Q: What does OFR2 give for CuZrF6 in P-3, No. 147?
A: The magnetization M is 0.1 μB per atom.

Q: What does DFT-LDA give for Mg3CdIr4Rh4Al4 in P-43m, No. 215 (remark: doubtful)?
A: The average DOS within approximately ±0.4 eV of the Fermi level is 0.365 states/eV per atom.

Q: What does HSE06 hybrid DFT give for IrAgPtNiAl4 in Pmmm?
A: The average DOS within approximately ±0.2 eV of the Fermi level is 0.229 states/eV per atom.

Task: estimate the r2SCAN meta-GGA result for ZrZnPbAl in Pmmm (-1.6% biaxial strain in the (001) plane).
Answer: length of lattice vector a 4.115 Å, b lattice parameter 4.124 Å, unit-cell parameter c 4.565 Å, volumetric mass density 8.376 g/cm^3, mean distance to the closest neighbouring atom 2.913 Å and smallest first-neighbour distance of lead 2.913 Å

Task: estimate the N12 result for a nanosheet of NpSO5 (ε_biax = +2.4% in plane).
Answer: highest spin magnetic moment among all atomic sites 1.115 μB

Q: What does CHGNet 0.3.0 (machine-learned potential) give for PuCoC2 in Amm2, No. 38 (+1.5% isotropic strain within the (001) plane)?
A: The frequency of the lowest Γ-point optical mode (negative values denote imaginary frequencies) is 115.7 1/cm.

Task: estimate the HSE06 hybrid DFT result for Zr2MnAg in P4/mmm (at 7.5 GPa).
Answer: calculated energy band gap 0.0 eV

Task: estimate the MACE-MPA-0 (machine-learned potential) result for NbMoGa6 in P4/mmm, No. 123 (fixed NbMoAl6 cell).
Answer: C44 84.98 GPa, Poisson's ratio (Hill) 0.294, polycrystalline longitudinal sound velocity 5.671 km s⁻¹, polycrystalline transverse sound velocity 3.064 km s⁻¹ and Debye temperature from elastic constants 412.8 K

Task: estimate the r²SCANh result for CuCrCl3Br in P1, No. 1 (remark: not the ground state).
Answer: calculated energy band gap 1.4 eV

Task: estimate the HSE06 hybrid DFT result for Y4LuP5 in I4/m, No. 87 (remark: doubtful: it includes the strain energy of another functional's geometry).
Answer: enthalpy of formation -1.8 eV atom⁻¹

Q: What does HSE06 hybrid DFT give for InAl5As5Sb in Cm (-0.8% uniaxial strain along [010])?
A: The longest Al–X distance (X = first-shell neighbor) is 2.647 Å and the avg. transverse strain εT is 0.195 %.

Task: estimate the MACE-MPA-0 (machine-learned potential) result for La6BiSbO6 in Cm, No. 8.
Answer: volume 22 A^3/atom

In the lab, Fe3PO7 (R3m) shows a volume of 11.54 Å³/atom (diffraction).
Q: What does SevenNet-0 (machine-learned potential) give for grattarolaite (Fe3PO7) in R3m, No. 160 (remark: not the ground state)?
A: The volume is 12 A^3/atom.

Q: What does optB88-vdW give for BaTlO3 in Pm-3m?
A: The average DOS within approximately ±0.2 eV of the Fermi level is 0.716 states/eV per atom.

Task: estimate the DFT (PBEsol) result for MgCd5Te6 in P3m1, No. 156.
Answer: volume 34 A^3/atom

Q: What does r²SCAN+rVV10 give for Ru2AgCu5 in P3m1, No. 156 (fixed Ru2NiCu5 cell) (remark: doubtful: the average over energy may be far from the value at the Fermi level itself, and can even change the other way)?
A: The average DOS within approximately ±0.2 eV of the Fermi level is 0.708 states/eV per atom.

Task: estimate the r2SCAN meta-GGA result for CoPt2Ni6 in C2/m, No. 12.
Answer: magnetization M 0.8 μB per atom

As measured, BaSi2 (Pnma) has a smallest direct gap of 1.39 eV (film, 500 nm, 295 K, direct absorption edge from photocurrent spectrum).
Q: What does r2SCAN meta-GGA give for orthorhombic BaSi2 in Pnma, No. 62 (at a pressure of 6 GPa)?
A: The calculated direct gap Eg,dir is 0.854 eV.

Q: What does DFT (PBEsol) give for CrCu5 in C2/m, No. 12?
A: The volume is 12 A^3/atom.

Task: estimate the HSE06 hybrid DFT result for SrAuAl2Ge in I4mm (at 0.5 GPa).
Answer: average DOS within approximately ±0.2 eV of the Fermi level 0.201 states/eV per atom

Task: estimate the HSE06 hybrid DFT result for InGaPSb in P2221 (on the lattice of InAlPSb).
Answer: calculated direct gap Eg,dir 0.443 eV

Task: estimate the HLE17 result for PbCd3SeTe3 in Pmm2, No. 25 (-0.5% isotropic strain within the (001) plane) (remark: doubtful).
Answer: directional harmonic mean hole mass ⟨1/mh*⟩⁻¹ 1.955 m_e

Task: estimate the rigid-ion Morse (force field) result for LiNbO3-type MgTiO3 in R3c, No. 161 (uniaxial strain ε = +0.75% along [1-100]).
Answer: strain-induced change in total energy 0.482 meV atom⁻¹ and uniaxial stress (+ tensile, − compressive) 2.015 GPa

Q: What does r2SCAN meta-GGA give for BaMgSbH in P4/nmm, No. 129?
A: The volume is 26 A^3/atom.